We ran PBEsol on orthorhombic manganese monoarsenide (Pnma) and found that its D(E) averaged from about 0.2 eV below to about 0.2 eV above E_F is 0.552 states/eV per atom, its spin polarization near the Fermi level is -35.89 % and its maximum site-projected spin moment is 1.678 Bohr magnetons. Experimentally, MnAs (P63/mmc) has an ordered moment of 3.3 μB (for Mn, 4 K, neutron diffraction).

We ran PBE on monoclinic ordered NiSi0.75Ge0.25 (Pm) ((010) plane strained biaxially by -3.6%) and found that its D(E) averaged from about 0.2 eV below to about 0.2 eV above E_F is 0.271 states/eV per atom and its mean biaxial stress (tension positive) is -5.964 GPa.

We ran revTPSS on tetragonal Ta2VC3 (I4/mmm) (+1.5% biaxial strain in (001), no Poisson relaxation) and found that its D(E) averaged from about 0.2 eV below to about 0.2 eV above E_F is 0.428 states/eV per atom, its strain energy per atom is 11.40 meV atom⁻¹ and its mean biaxial stress (tension positive) is 11.98 GPa.

We ran LAK on tetragonal Sr2CuCoO6 (P4/mmm) and found that its D(E) averaged from about 0.2 eV below to about 0.2 eV above E_F is 0.415 states/eV per atom, its spin polarization near the Fermi level is -46.07 % and its maximum site-projected spin moment is 2.391 Bohr magnetons.

When tetragonal GeBiGaS4 (I-4m2) is calculated with LDA, the D(E) averaged from about 0.2 eV below to about 0.2 eV above E_F is 0.182 states/eV per atom.

When SbTe2 (P-3m1) is calculated with PBEsol (remark: doubtful: the k-mesh, or the interpolation on it, may be too coarse), the D(E) averaged from about 0.2 eV below to about 0.2 eV above E_F is 0.785 states/eV per atom and the average electron speed at the Fermi level is 7.737 10⁵ m/s.

When Ba2SnPbO6 (P4/mmm) is calculated with LDA (remark: doubtful), the D(E) averaged from about 0.2 eV below to about 0.2 eV above E_F is 0.054 states/eV per atom.

We ran PBE on rhombohedral CaZrP2 (R-3m) and found that its D(E) averaged from about 0.2 eV below to about 0.2 eV above E_F is 0.151 states/eV per atom and its average electron speed at the Fermi level is 5.668 10⁵ m/s.